Calculated properties

At the TPSS level, Rb2AgBiCl6 (space group Fm-3m) shows a hole effective mass (harmonic mean over directions) of 0.445 mₑ.

According to DFT-PBEsol, rhombohedral TiAl3O6 (space group R3) has a DOS within ~0.2 eV of E_F of 0.482 states/eV per atom, a near-E_F spin polarization of 100 % and a maximum site-projected spin moment of 0.770 μB.

At the DFT-PBEsol level, tetragonal Pb5S4Se (space group I-4m2) shows a theoretical density of 5.790 g/cm^3, a mean nearest-neighbour (NN) spacing of 2.840 Å, a unit-cell edge length a of 4.663 Å, a cell parameter along the c axis of 32.80 Å and an avg. NN distance at the Pb site (4 neighbors) of 2.851 Å.

According to DFT-r2SCAN, orthorhombic V12AlSn3 (space group Pmmm) (+1.5% biaxial strain in the (100) plane) has a unit-cell edge length a of 4.829 Å, a lattice parameter b of 5.009 Å, a cell parameter along the c axis of 9.870 Å, a theoretical density of 6.916 g/cm^3, a mean nearest-neighbour (NN) spacing of 2.462 Å and a minimum first-shell coordination distance d_min of Al of 2.658 Å.

According to DFT-PBE, rhombohedral VMoC2 (space group R-3m) has a computed band gap E_g of 0.00 eV.

According to optB86b-vdW, rock-salt SnAs (space group Fm-3m) has a bulk elastic modulus of 69 GPa.

At the PBE+D3(BJ) level, In4Te2SeS (space group P3m1) (-2% biaxial strain in the (0001) plane) shows a volume per atom of 30.8 A^3/atom.

According to DFT (LDA), hexagonal SrZrRu6Si4 (space group P6/mmm) (at 8 GPa) has a DOS within ~0.4 eV of E_F of 0.804 states/eV per atom.

According to DFT-PBE, orthorhombic Ni2InSb (space group Pmn21) (+3.6% shear strain between [001] and [010]) (remark: doubtful: the k-mesh, or the interpolation on it, may be too coarse) has a DOS within ~0.2 eV of E_F of 0.388 states/eV per atom.

According to SCAN, cubic Pr2V2O7 (space group Fd-3m) has a net magnetic moment μ of 0.55 μ_B/atom.

According to rev-vdW-DF2, trigonal GeBi4Te7 (space group P-3m1) (+1% biaxial strain in the (0001) plane) has a computed direct band gap of 0.337 eV. In experiments on unstrained GeBi4Te7 (P-3m1), the band gap is 0.22 eV (0 K, intrinsic conductivity against temperature).

According to revPBE, PdRuSi (space group Amm2) has a DOS within ~0.2 eV of E_F of 0.559 states/eV per atom.